Simulation summary

[SevenNet-l3i5 (machine-learned potential)] NiPt3Se4 in Fmmm, no. 69: bulk modulus K = 96 GPa
[DFT (r2SCAN)] Ti3Ni4Ge2Si2 in Immm, no. 71, (001) plane strained biaxially by +2%: a-axis lattice constant = 3.805 Å, b-axis lattice constant = 6.460 Å, lattice parameter c = 12.16 Å, mass per unit volume = 6.443 g/cm^3, mean NN distance = 2.405 Å, d_min(Si–first shell) = 2.319 Å
[r2SCAN+SOC] Y2S2Te in I4/mmm: orientationally averaged effective hole mass (harmonic average) = 0.384 m_0
[hybrid DFT (HSE06)] Mn3CoPtNi7 in Pmm2, no. 25 (remark: doubtful: it includes the strain energy of another functional's geometry): heat of formation = -0.3 eV per atom
[rev-vdW-DF2] Hf4ZrS8Te2 in C2/m, at 1.5 GPa: volume per atom = 23 Å³ per atom
[WC] TiMoGe2Si2 in F222, no. 22: density of states N(E) averaged over approximately E_F ± 0.2 eV = 0.392 states/eV per atom
[GLLB-SC] wurtzite GaP, sheared by +1.5% between the [1-100] and [0001] axes: orientationally averaged effective hole mass (harmonic average) = 0.299 m_0; vs measured: unstrained GaP (F-43m): hole mass 0.5 m_e (mean value)
[hybrid DFT (HSE06)] Pb3Cl4Br2 in P-3m1: bulk modulus K = 33 GPa
[PET-OMat-S (machine-learned potential)] Nb2RuTi3 in P63/mmc, no. 194: volume per atom = 17 Å³ per atom
[DFT (PBEsol)] Ti5PbSi2 in I4/mcm, no. 140: volume per atom = 16 Å³ per atom
[PET-OMat-S+D3(BJ) (machine-learned potential)] C14H14N4O6 in P-1, no. 2, 6 GPa: volume per atom = 7 Å³ per atom; vs measured: C14H14N4O6 (P-1) at ambient pressure: volume 9.08 Å³/atom (100 K, diffraction)
[HSE06+BSE] MgSnP2O8 in C2/m, no. 12, (010) plane strained biaxially by -1%: electron–hole binding energy of the lowest direct excitonic state = 0.702 eV, real part of the complex refractive index at 589 nm with excitonic effects = 1.792
[DFT (r2SCAN)] ordered CdSe0.2Te0.8 in I-4, no. 82: heat of formation = -0.6 eV per atom
[hybrid DFT (HSE06)] FeBiO4 in I41/a, no. 88, 1.5 GPa (remark: doubtful: the run may have ended in a false, metastable or unconverged electronic or spin state): calculated band gap = 0.0 eV
[PET-OMat-S (machine-learned potential)] MnRh2S4 in Fd-3m, no. 227 (remark: without LO-TO splitting): highest phonon wavenumber at q = 0 (without LO–TO splitting) = 367 cm⁻¹
[r2SCAN+rVV10] Lu2Co3NiSi4 in I212121, no. 24: density of states N(E) averaged over approximately E_F ± 0.4 eV = 0.579 states/eV per atom
[DFT (LDA)] Ba2SO in Pmma, no. 51, P2/m ordering, 50% unlike pairs (remark: doubtful: it includes the strain energy of another functional's geometry): total energy with respect to the Pnnm-ordered phase = -19.32 meV atom⁻¹
[HSE06+D3(BJ)] STe2 in Fmm2, no. 42 (remark: doubtful: it includes the strain energy of another functional's geometry): heat of formation = 0.2 eV per atom
[PET-MAD-S 1.6 (machine-learned potential)] Cd5Be3Se6Te2 in R3m, no. 160: bulk modulus K = 49 GPa
[DFT (LDA)] Ga2Sb2STe5, 2D sheet (remark: doubtful): work function = 4.8 eV
[DFT (PBEsol)] TaNbCo3Al3 in P4mm, no. 99: heat of formation = -0.2 eV per atom
[DFT (PBEsol)] CuNbMo14 in Cmmm, no. 65, 8 GPa: density of states N(E) averaged over approximately E_F ± 0.4 eV = 0.671 states/eV per atom
[SevenNet-0 (machine-learned potential)] Sr2Sc2O5 in P4/mmm, no. 123: heat of formation = -3.2 eV per atom
[DFT (r2SCAN)] RuAgF6 in R-3, no. 148, uniaxially strained by -1.2% along [0001]: maximum site-projected spin moment = 2.099 μB